Simulation summary

GGA-PBE gives CoCuAl2 in #123 (+3% axial strain in the [001] direction) a lattice parameter along the a axis of 2.852 Å, a c lattice constant of 6.189 Å, a volumetric mass density of 5.819 g/cm³, an average nearest-neighbour interatomic distance of 2.508 Å, a smallest first-neighbour distance of aluminum of 2.473 Å and a largest Al–ligand distance in the first coordination shell of 3.326 Å.

rev-vdW-DF2 gives ordered Mo0.5W0.5S2 in #187 a lattice parameter along the a axis of 3.168 Å, a c lattice constant of 12.36 Å, a volumetric mass density of 6.304 g/cm³, an average nearest-neighbour interatomic distance of 2.413 Å, a smallest first-neighbour distance of tungsten of 2.416 Å and a largest W–ligand distance in the first coordination shell of 2.416 Å.

PBE+D3(BJ) gives WMoS2Se2 in #8 (+2.4% axial strain in the [001] direction) a lattice parameter along the a axis of 12.50 Å, a unit cell dimension b of 3.202 Å, a c lattice constant of 11.40 Å, a volumetric mass density of 7.401 g/cm³, an average nearest-neighbour interatomic distance of 2.449 Å and a smallest first-neighbour distance of tungsten of 2.407 Å.

GGA-PBEsol gives B31 nickel monosilicide a lattice parameter along the a axis of 5.082 Å, a unit cell dimension b of 3.376 Å, a c lattice constant of 5.508 Å, a volumetric mass density of 6.100 g/cm³ and an average nearest-neighbour interatomic distance of 2.265 Å. As measured, it has a = 5.182, b = 3.334, c = 5.619 Å (powder X-ray diffraction, on the paper's own axes) and a density of 5.927 g/cm³ (X-ray).

r2SCAN meta-GGA gives niobium(II) oxide in #221 a lattice parameter along the a axis of 4.218 Å, a volumetric mass density of 7.229 g/cm³ and an average nearest-neighbour interatomic distance of 2.109 Å. Experimentally, it has a = 4.211 Å (cubic) and a density of 7.3 g/cm³ (cubic, theoretical density).

GGA-PBE gives Cd6Hg2MgZnTe10 in #6 a lattice parameter along the a axis of 8.052 Å, a unit cell dimension b of 4.653 Å, a c lattice constant of 19.13 Å, a volumetric mass density of 5.713 g/cm³, an average nearest-neighbour interatomic distance of 2.824 Å and a conventional unit cell angle β of 98.07 degrees.

DFT-LDA gives w-boron nitride in #186 (+1% axial strain in the [1-100] direction) a lattice parameter along the a axis of 2.545 Å, a c lattice constant of 4.179 Å, a volumetric mass density of 3.536 g/cm³, an average nearest-neighbour interatomic distance of 1.553 Å, a smallest first-neighbour distance of nitrogen of 1.553 Å and a largest N–ligand distance in the first coordination shell of 1.565 Å. As measured, unstrained BN (wurtzite (B4), P63mc) has a = 2.55, c = 4.215 Å (X-ray powder diffraction). As measured, unstrained BN (wurtzite, P63mc) has a density of 3.48 g/cm³ (300 K).

r2SCAN meta-GGA gives ordered Ge0.625Si0.375 in #25 (-1.5% axial strain in the [100] direction) a lattice parameter along the a axis of 3.885 Å, a unit cell dimension b of 7.894 Å, a c lattice constant of 5.594 Å, a volumetric mass density of 4.330 g/cm³, an average nearest-neighbour interatomic distance of 2.397 Å and a smallest first-neighbour distance of germanium of 2.391 Å.

GGA-PBE gives SnGe3Si2N8 in #6 (-0.5% biaxial strain parallel to (001)) a lattice parameter along the a axis of 7.927 Å, a unit cell dimension b of 3.095 Å, a c lattice constant of 8.080 Å, a volumetric mass density of 4.774 g/cm³, an average nearest-neighbour interatomic distance of 1.815 Å and a smallest first-neighbour distance of nitrogen of 1.759 Å.

GGA-PBE gives Ta3Ga2 in #127 (-2% biaxial strain parallel to (110)) a lattice parameter along the a axis of 6.891 Å, a c lattice constant of 3.445 Å, a volumetric mass density of 13.86 g/cm³, an average nearest-neighbour interatomic distance of 2.557 Å, a smallest first-neighbour distance of tantalum of 2.576 Å and a largest Ta–ligand distance in the first coordination shell of 2.749 Å.

GGA-PBE predicts that Sc2GaAlO6 in #8 (P = 2.5 GPa) has a lattice parameter along the a axis of 12.16 Å, a unit cell dimension b of 3.176 Å, a c lattice constant of 5.800 Å, a volumetric mass density of 4.210 g/cm³, an average nearest-neighbour interatomic distance of 1.905 Å and a smallest first-neighbour distance of scandium of 1.991 Å.

GGA-PBEsol predicts that tantalum(V) oxide in #59 (-1.5% axial strain in the [001] direction) has a lattice parameter along the a axis of 3.853 Å, a unit cell dimension b of 13.02 Å, a c lattice constant of 3.809 Å, a volumetric mass density of 7.680 g/cm³, an average nearest-neighbour interatomic distance of 1.929 Å and a smallest first-neighbour distance of tantalum of 1.905 Å. In the lab, unstrained Ta2O5 (phase not stated) shows a density of 8.2 g/cm³ (printed as specific gravity).

PBE+U predicts that Na2Cr3SbO8 in R-3m has a lattice parameter along the a axis of 6.223 Å and a c lattice constant of 15.31 Å.

GGA-PBE predicts that ScCrC2 in #63 has a lattice parameter along the a axis of 3.243 Å, a unit cell dimension b of 5.650 Å and a c lattice constant of 9.037 Å.

GGA-PBE gives HfNbO4 in #115 (P = 1.5 GPa) a lattice parameter along the a axis of 3.571 Å, a c lattice constant of 5.123 Å, a volumetric mass density of 8.524 g/cm³, an average nearest-neighbour interatomic distance of 2.051 Å, a smallest first-neighbour distance of hafnium of 2.061 Å and a largest Hf–ligand distance in the first coordination shell of 2.061 Å.

GGA-PBE predicts that RbNdFe4As4 in #123 has a lattice parameter along the a axis of 3.984 Å and a c lattice constant of 12.28 Å.